MS-PBEl run on Ta2NbSn2 (space group P4/mbm, no. 127) finished: volume = 19.5 A^3/atom
PET-OMat-S (machine-learned potential) run on Fe6Pt4NiPd (space group I4/mmm, no. 139) finished: E_form = -0.16 eV/atom
SevenNet-0 (machine-learned potential) run on Cd3Zn2Se2Te3 (space group Imm2, no. 44) finished: minimum optical phonon frequency ω_min at the Γ point (imaginary modes negative) = 27.26 1/cm
PBEsol run on Ca3PdAl3Ge2 (space group P-62m, no. 189) finished: single-crystal elastic constant C44 = 67.64 GPa, Voigt-Reuss-Hill Poisson ratio ν_VRH = 0.217, polycrystalline P-wave velocity = 5.736 km/s, polycrystalline transverse sound velocity = 3.448 km/s, θD from elastic constants = 418.6 K
PBEsol run on MgBi2O4 (space group C2/m, no. 12) finished: orientationally averaged electronic relative permittivity εr,∞ = 5.416, polarization-averaged long-wavelength refractive index = 2.327
HSE06 run on Sc4S (space group R-3m, no. 166), under an applied pressure of 0.5 GPa finished: average DOS within approximately ±0.2 eV of the Fermi level = 0.957 states/eV per atom
r2SCAN run on La2GaSi3 (space group Pmm2, no. 25) finished: average DOS within approximately ±0.2 eV of the Fermi level = 0.540 states/eV per atom, ħω_p (directional average) = 4.546 eV, ⟨ρλ⟩ (orientational average) = 15.33 10⁻¹⁶ Ω m²
PET-OMat-S (machine-learned potential) run on WVSiGe3 (space group Amm2, no. 38) (remark: without LO-TO splitting) finished: highest Γ-point phonon frequency = 298 1/cm
HISS run on LaInSe2 (space group Pmn2_1, no. 31) finished: K0 = 55 GPa
HSE06 run on ScAl3N4 (space group Pm) finished: calculated minimum vertical band gap = 5.065 eV
PBEsol run on SnP3 (space group R-3m) finished: average DOS within approximately ±0.2 eV of the Fermi level = 0.223 states/eV per atom, G_Hill = 28.27 GPa, Young's modulus (Voigt–Reuss–Hill average) = 71.64 GPa, single-crystal elastic constant C11 = 120.9 GPa, single-crystal elastic constant C12 = 37.04 GPa, single-crystal elastic constant C13 = 34.81 GPa
SevenNet-0 (machine-learned potential) run on NiPt3Al8 (space group Pm-3m, no. 221) finished: polycrystalline transverse sound velocity = 1.750 km/s, θD from elastic constants = 229.6 K
AM05 run on MgHgZn2Te4 (space group I-42m, no. 121) finished: directional harmonic mean hole mass ⟨1/mh*⟩⁻¹ = 0.200 m0
N12-SX run on KTiF2Cl2 (space group P4/mmm, no. 123) finished: largest on-site spin moment = 0.894 μB
r2SCAN run on Sc2Se3 (space group R-3c) finished: θD from elastic constants = 313.3 K
r2SCAN50 run on CdAs2 (space group I4_122, no. 98), -0.8% uniaxial strain parallel to [001] finished: calculated electronic band gap = 3.23 eV; vs observed: unstrained CdAs2 (tetragonal, I4122): band gap 1.0 eV
PET-MAD-S 1.6 (machine-learned potential) run on SrCaB4C4 (space group I422, no. 97) finished: volume = 11.3 A^3/atom
PBEsol run on Ti2AlN MAX phase finished: calculated electronic band gap = 0.00 eV; vs observed: band gap 0 eV (MAX phase, a metal, no gap)
PET-MAD-S 1.6 (machine-learned potential) run on AlTlSb2 (space group I-42d, no. 122), in the AlTlBi2 lattice (remark: without LO-TO splitting) finished: highest Γ-point phonon frequency = 281 1/cm
AM05 run on ordered Hf0.5Zr1.5N (space group Amm2, no. 38) finished: average DOS within approximately ±0.2 eV of the Fermi level = 0.485 states/eV per atom
HSE06 run on CsPb2F5 (space group I4/mmm, no. 139), -1.6% uniaxial strain parallel to [100] finished: calculated electronic band gap = 4.82 eV
PBEsol run on YInO3 (space group Pnma, no. 62), +3% (001) biaxial strain finished: volume = 13.2 A^3/atom; vs observed: unstrained YInO3 (P63cm): volume 13.86 Å³/atom (diffraction)
GW (G0W0@r2SCAN) run on R-Nb2O5 (space group C2/m, no. 12), +2% uniaxial strain parallel to [010] finished: calculated minimum vertical band gap = 4.464 eV; vs observed: unstrained Nb2O5 (orthorhombic, Pbam): band gap 3.5 eV
r2SCAN run on ZrIr2Ga (space group I4/mmm), on the lattice of TiIr2Ga finished: minimum optical phonon frequency ω_min at the Γ point (imaginary modes negative) = 151.9 1/cm
HSE06 run on Ti2RhC (space group P6_3/mmc, no. 194), in the V2RhC lattice finished: calculated electronic band gap = 0.00 eV
HSE06 run on Ag2ZnGeTe2Se2 (space group P1, no. 1) finished: calculated minimum vertical band gap = 1.059 eV
SevenNet-l3i5 (machine-learned potential) run on La2SeSHF (space group P-6m2, no. 187), periodic 2/2 multilayer finished: E_form = -2.31 eV/atom
HSE06 run on BaSi (space group Pnma, no. 62) finished: calculated electronic band gap = 0.00 eV
PBEsol run on Ca2CuZn3 (space group R-3m, no. 166) finished: electrical resistivity at 300 K = 15.3 μΩ-cm
LDA run on K2Na2GeO4 (space group C2/m, no. 12) finished: CBM effective mass = 0.30 m0
r2SCAN+SOC run on CdZnPb2As4 (space group I-4, no. 82), in the CdZnPb2Sb4 lattice finished: average DOS within approximately ±0.2 eV of the Fermi level = 0.097 states/eV per atom
PET-OMat-S (machine-learned potential) run on RbZnP (space group P-6m2, no. 187) finished: G_Hill = 21.90 GPa, Young's modulus (Voigt–Reuss–Hill average) = 54.27 GPa, single-crystal elastic constant C11 = 100.4 GPa, single-crystal elastic constant C12 = 30.27 GPa, single-crystal elastic constant C13 = 7.50 GPa, single-crystal elastic constant C33 = 48.83 GPa